Computed values

formula; symmetry; system; method; remark; result; measured
Hf8Si(100); I4/mmm; thickness t = 18.6 Å; MS0; doubtful: it includes the strain energy of another functional's geometry; E_surf 1.98 J m⁻²; -
SrAgCu; -; thin film exposing the (11-20) face, thickness of about 11 Å, with substitution of the outermost Ag by Au; PBEsol; doubtful; density of states N(E) averaged over approximately EF ± 0.2 eV 0.411 states/eV per atom; -
SiSe2; P2_1/c; -; r²SCAN+rVV10; doubtful: it includes the strain energy of another functional's geometry; formation energy from the elements -0.50 eV/atom; SiSe2 (Ibam): formation enthalpy = -180 kJ/mol (298 K, thermochemical tables)
Li2MgCdBi2; P-4m2; Ag substituting for Mg, 1 in 4; HSE06; doubtful; "net magnetic moment of the simulation cell (spin only) 0.250 Bohr magnetons; largest local spin magnetic moment μ_spin 0.027 Bohr magnetons"; -